Simulation summary

| compound | space group | case | method | result | experimental value |
|---|---|---|---|---|---|
| cubic diamond (C) | - | - | DFT-LDA | volume 5.5 Å^3/atom | volume = 5.67 Å³/atom (diffraction) |
| GeSiO4 | Cmmm | +1% uniaxial strain along [100] | r²SCAN | calculated band gap 3.38 eV | - |
| Ge3Si3N8 | Pm | -3% uniaxial strain along [001] | PET-OMAD-S+D3(BJ) (machine-learned potential) | volume 11.1 Å^3/atom | - |
| ReMoS4 | - | sheet | DFT-LDA | E_vac − EF 4.68 eV | - |
| tetragonal RuSrO3 | I4/mcm | -3% biaxial strain in the (001) plane | r²SCAN | lattice strain Δd/d0 of the (001) planes 2.737 % | - |
| InGa5N6 | Cm | +3% biaxial strain in the (001) plane | PET-OMAD-S (machine-learned potential) | volume 12.4 Å^3/atom | - |
| Hg2Ca3 | P4/mbm | +0.75% biaxial strain in the (110) plane | PBE+D3(BJ) | calculated band gap 0.00 eV | - |
| GeBi4Te7 | P-3m1 | - | HSE06@PBE | calculated band gap 0.66 eV | band gap = 0.17 eV (layered, alternating Bi2Te3 quintuple and GeBi2Te4 septuple layers, PbBi4Te7 type, single crystal, 23 K, ARPES) |
| Al2BaSi2 | Pnma | -1.5% biaxial strain in the (001) plane | PET-OMAD-S (machine-learned potential) | strain energy Es 3.444 meV per atom; average in-plane stress (tensile positive) -1.639 GPa | - |
| SbO2Br | P4/mmm | - | GGA-PBE | formation energy -0.72 eV atom⁻¹ | - |
| HfGeO4 | P-421m | - | SevenNet-l3i5 (machine-learned potential) | formation energy -2.50 eV atom⁻¹ | - |
| CrMgO4 | Cmcm | -2% uniaxial strain along [001] | optB88-vdW | electron effective mass m* 2.74 mₑ | - |